First-principles data

According to SG4, WN (tungsten mononitride) (space group P63mc) has a mean density of states in a window of roughly ±0.4 eV centred on EF of 0.397 states/eV per atom.

According to B1WC, 2H-SiC (space group P63mc) (-0.8% uniaxial strain along [1-100]) has a computed smallest direct gap of 5.056 eV. Measurements on unstrained SiC (3C, F-43m) find a smallest direct gap of 6.0 eV (298 K).

According to r²SCAN, TaNb2Au6 (space group R-3m) has a mean density of states in a window of roughly ±0.4 eV centred on EF of 0.322 states/eV per atom, a Γ-point frequency of the computational cell's topmost phonon branch of 182.9 cm⁻¹ and an alloy formation enthalpy from the P6/mmm parent compounds NbAu2 and TaAu2 of -1.165 meV/atom.

At the B3PW91 level, SrSe2 (space group C2/c) shows a computed smallest direct gap of 1.952 eV.

At the LDA level, Ir1 P1 Ti1 (space group F-43m) shows an average electron effective mass of 0.56 m₀.

According to HSE06, Mg1 N4 Ni1 Th2 (space group Pmm2) (shear strain of +3% between the [001] and [100] directions) has a strain energy Es of 0.755 meV/atom and a shear stress σs of 0.534 GPa.

According to WC, Mg1 Pb1 S1 Se1 (space group P4/mmm) has a lowest optical-branch frequency at the BZ center (negative for an imaginary mode) of -101.8 cm⁻¹.

At the BLYP+D3(BJ)+SOC level, KCdIrH6 (space group F-43m) (remark: without LO-TO splitting) shows an ω_max(Γ) of 2028 cm⁻¹.

According to r²SCAN, As1 O10 Sb1 Ta2 (space group P-4) has a density of 6.657 g/cc, an avg. NN distance rNN of 1.792 angstrom, an a-axis lattice constant of 6.738 angstrom, a lattice constant c of 3.948 angstrom, an avg. distance from As to its 4 NNs of 1.695 angstrom and an avg. distance from Sb to its 4 NNs of 1.850 angstrom.

At the r²SCAN+SOC level, Au1 Pd2 Zr1 (space group I4/mmm) (pressure: 10 GPa) shows a cell volume per atom of 15.9 Å³ per atom.

At the r²SCAN level, Ge6 La1 Pt2 Sr1 (space group Amm2) shows a B0 of 97 GPa.

According to HSE03, NaHSe (sodium hydrogen selenide) (space group R3m) has a cell volume per atom of 19.7 Å³ per atom.

At the GGA-PBEsol level, Se4 Sn1 Sr3 (space group Cmmm) (remark: doubtful) shows an average electron effective mass of 0.28 m₀.

At the r²SCAN level, Ru2 Si2 Sr1 (space group I4/mmm) shows a ΔHf of -0.74 eV/atom.

According to HSE06, Cr1 Mg1 O6 Sr2 (space group I4/m) (remark: doubtful) has a cell volume per atom of 11.4 Å³ per atom.

According to GGA-PBEsol, GaAl5As6 (space group Pmm2) has a cell volume per atom of 22.9 Å³ per atom.

According to r²SCAN, Sc2TiS4 (space group Cmmm) (remark: doubtful: a missing or small moment may come from starting with too little spin, or none) has a ρ(300 K) of 53.7 micro-ohm cm.

At the WC level, Al (aluminum) (space group Fm-3m) (-2.4% uniaxial strain parallel to [111]) (remark: doubtful: the k-mesh, or the interpolation on it, may be too coarse) shows a cell volume per atom of 16.0 Å³ per atom. As measured, unstrained Al (Fm-3m) has a volume of 16.60 Å³/atom (diffraction).

According to optPBE-vdW, cubic mercury telluride (space group F-43m) (+1% uniaxial strain parallel to [111]) has a strain energy Es of 0.443 meV/atom and a σ (uniaxial, tension positive) of 0.412 GPa.

At the GGA-PBEsol level, O1 Te1 Zr1 (space group P4/nmm) shows a cell volume per atom of 19.4 Å³ per atom.

According to GGA-PBEsol, CsMg4PAs2 (space group P4/mmm) (+2% biaxial strain in the (100) plane) has a lowest optical-branch frequency at the BZ center (negative for an imaginary mode) of 33.54 cm⁻¹.

At the PBEsol+DMFT level, Ni1 Ta3 (space group Pm-3n) shows a largest persistent d-electron local moment in the paramagnet of 0.066 μ_B, a largest instantaneous d-electron local moment of 1.092 μ_B and a quasiparticle mass enhancement 1/Z of 1.073.

At the r²SCAN+D4 level, RaP2O6 (space group P-31m) shows a lowest optical-branch frequency at the BZ center (negative for an imaginary mode) of 90.47 cm⁻¹, a ⟨ε∞⟩ of 3.120, a zero-frequency electronic refractive index (directional average) of 1.766 and an optical birefringence (extraordinary minus ordinary) of 0.010.

According to GGA-PBEsol, KBrF2 (space group P63/mmc) has an average electron effective mass of 1.04 m₀.